Computed values

crystal, symmetry, system, method, remark, result, observed
ordered W0.5Mo0.5O3, -, "freestanding sheet, +1% uniaxial strain along a shortest lattice vector", revTPSS, doubtful, EA 6.9 eV, -
Mg2Zn3O5, Imm2, -1% uniaxial strain along [100], PBEsol, -, calculated E_gap 1.3 eV, "Zn0.6Mg0.4O (alloy, wurtzite, P63mc): optical gap 4.35 eV (film, 298 K, direct-gap plot, excitonic edge, barrier layer, optical transmittance)"
copper, -, -, LDA, -, B0 203 GPa, bulk modulus 137.8 GPa
trigonal NbReTe4, P3m1, -, rev-vdW-DF2, -, electronic DOS in a window of about ±0.2 eV centered on the Fermi energy 0.741 states/eV per atom; spin polarisation near the Fermi level 30.39 %; maximum local spin moment 0.794 μ_B, -
hexagonal RuNb, P-6m2, -, PBE, -, electronic DOS in a window of about ±0.2 eV centered on the Fermi energy 1.185 states/eV per atom; ⟨vF⟩ 4.026 10⁵ m/s, -
hexagonal Pt5La, P6/mmm, -0.8% uniaxial strain along [1-100], PBEsol, -, E_strain 0.790 meV/atom; uniaxial stress σ (positive in tension) -1.677 GPa, -
tetragonal ordered AlP0.5As0.5, P-4m2, -, HSE06@PBE, -, calculated E_gap 1.9 eV, -
MnV2Cr3C8, Pmm2, -, PBE, -, total magnetic moment per atom 0.0 μB per atom, -
tungsten ditelluride, -, "freestanding sheet, +0.8% uniaxial strain in its plane, at right angles to a shortest lattice vector", PBEsol, -, calculated direct band gap 1.184 eV, -
hexagonal Ni3Mo2P, P6_3/mmc, -2.25% biaxial strain in the (10-10) plane, WC, -, electronic DOS in a window of about ±0.4 eV centered on the Fermi energy 0.813 states/eV per atom, -
monoclinic ordered Ge0.25Si0.75, P2/m, +1.6% biaxial strain in the (001) plane, r2SCAN, without LO-TO splitting, highest optical phonon frequency at Γ 494 1/cm, "Ge0.25Si0.75 (diamond-type random alloy, Fd-3m): highest zone-centre phonon 502 cm⁻¹ (film, 300 K, Raman scattering)"
CdN2, I4/mmm, -, r2SCAN, -, mean atomic volume 53 Å3/atom, -
trigonal ZrGeSi2O8, P3m1, -, LDA, -, calculated E_gap 4.2 eV, -
rhombohedral Al2Cu4AgNi, R3m, -0.8% uniaxial strain along [11-20], PBEsol, -, cell length a 4.149 Å; lattice constant c 20.35 Å; crystal density 7.862 g/cm^3; mean nearest-neighbour distance 2.480 Å; minimum distance from Ni to its nearest neighbors 2.462 Å; longest center-to-vertex distance in the Ni coordination polyhedron 2.981 Å, -
orthorhombic VPtRbF6, Imma, -, PBE+U, -, mean atomic volume 17 Å3/atom, -
orthorhombic ordered CsAuI1.5Cl1.5, Fmm2, +2.4% uniaxial strain along [001], PBE, -, longest center-to-vertex distance in the Au coordination polyhedron 2.719 Å; mean strain normal to the load axis -0.434 %, -